| crystal | space group | experiment | functional | mean atomic volume [Å3/atom] |
|---|---|---|---|---|
| Li₂CoOS | Imm2 | - | DFT-r2SCAN | 11.6 |
| Heusler ScPd2Al | Fm-3m | - | DFT-PBE | 16.3 |
| CdBe4Te5 | I-4 | - | DFT-r2SCAN | 24.8 |
| MgSnP₂ | I-42d | - | DFT-r2SCAN | 25.0 |
| YMn2Ge2 | I4/mmm | - | DFT-PBEsol | 16.1 |
| Ca₃CdSn₂ | P-3m1 | - | DFT-r2SCAN | 27.9 |
| ThVS3 | Pnma | - | DFT-r2SCAN | 20.5 |
| SeBr₂ | R-3 | - | r2SCAN+D4 | 33.0 |
| NaLaS₂ | R-3m | - | r2SCAN+rVV10 | 25.6 |
| ZnMn2(BO3)2 | P21212 | - | r2SCAN+U | 10.1 |
| Mn₂Ni₂Cu | I4mm | - | DFT-r2SCAN | 12.2 |
| CaFeF₆ | P-1 | - | r2SCAN+U | 13.8 |
| delafossite CuFeO₂ | - | volume = 11.41 Å³/atom (diffraction) | r2SCAN+U | 11.4 |
| CH2O2 | Pna21 | - | DFT-PBE | 12.5 |
| La₂O₂Se | P-3m1 | volume = 20.44 Å³/atom (diffraction) | r2SCAN+rVV10 | 20.6 |
| LiGaSi₂O₆ | Ibam | LiGaSi2O6 (P21/c): volume = 10.04 Å³/atom (150 K, diffraction) | DFT-r2SCAN | 13.2 |
| EuNiCu | Imma | - | DFT-r2SCAN | 16.5 |
| KBaFeH₇ | P-42₁m | - | DFT-r2SCAN | 12.7 |
| HfSn₂O₆ | P-31m | - | DFT-r2SCAN | 12.1 |
| BeHPO4·5H2O | P1 | - | r2SCAN+rVV10 | 7.7 |
| CrFeCoSi | F-43m | - | DFT-PBE | 11.0 |
| La(AsF₆)F₂ | C2/c | - | DFT-r2SCAN | 18.4 |
| CaNiN | P4₂/mmc | volume = 14.98 Å³/atom (diffraction) | r2SCAN+rVV10 | 14.4 |
| LiFeO₂ | Immm | - | r2SCAN+U | 13.4 |
| AgPtF₆ | Cmcm | - | DFT-r2SCAN | 14.2 |
| CsRuCu₃As₂ | Pnma | - | r2SCAN+rVV10 | 19.6 |
| K₂Li₂TiS₄ | Ibam | - | HSEsol | 22.5 |
| NiMnTeO₆ | P4₂nm | - | DFT-r2SCAN | 10.2 |
| Cs₃TaTe₅ | P6₃/m | - | r2SCAN+rVV10 | 39.8 |
| HgCH4 | P21/m | - | r2SCAN+D4 | 12.9 |
| Ca₂Co₂RuGe₅ | Ibam | - | DFT-r2SCAN | 16.7 |
| CeIrCu | Pnma | - | DFT-r2SCAN | 18.4 |